formula  symmetry  system  theory  computed band gap E$_g$ [eV]  experiment
3R-WS$_2$  R3m  -3% biaxial strain in the (0001) plane  GW (G0W0@PBEsol)  1.38  unstrained WS2 (3R, R3m): optical gap 2.07 eV
MnNiSSe  -  sheet  DFT-PBEsol  0.00  -
MgCdZn$_2$O$_4$  Amm2  -0.75% uniaxial strain along [010]  HSE06@PBE  2.24  -
Pb$_2$SSe  -  2D sheet, +4% uniaxial strain along a shortest lattice vector  DFT-PBEsol  0.88  -
Sr$_2$HgB$_2$O$_6$  R-3m  -  LAK  2.08  -
CdZn2Te3  P3m1  at 2 GPa  DFT-PBE  0.90  -
Si-I  -  -  DFT-HSE06  1.28  band gap 1.1 eV (crystalline)
NaLiClBr  R3m  -  DFT-PBE  4.49  -
W$_2$MoO$_9$  Cmmm  -  DFT-PBEsol  0.24  -
safflorite (CoAs$_2$)  Pnnm  -  DFT (LDA)  0.00  CoAs2 (P21/c): band gap 0.35 eV (thermal gap, approximate)
anatase-type SnO$_2$  I4$_1$/amd  -  DFT-HSE06  3.30  SnO2 (rutile, P42/mnm): band gap 3.7 eV (0 K)
PtPb$_4$C$_4$Sn  P3m1  -  AM05  0.00  -
MoSSe  P-6m2  +0.8% biaxial strain in the (0001) plane  DFT-HSE06  0.87  MoSSe (P3m1): optical gap 1.68 eV (film, 1 layer, photoluminescence)
paraelectric hexagonal YGaO$_3$  -  -  HSE06@PBE  4.27  -
NiFe  P4mm  -1% biaxial strain in the (001) plane  DFT-PBEsol  0.00  -
Sc$_3$InGaN$_5$  I4mm  -  revPBE  0.49  -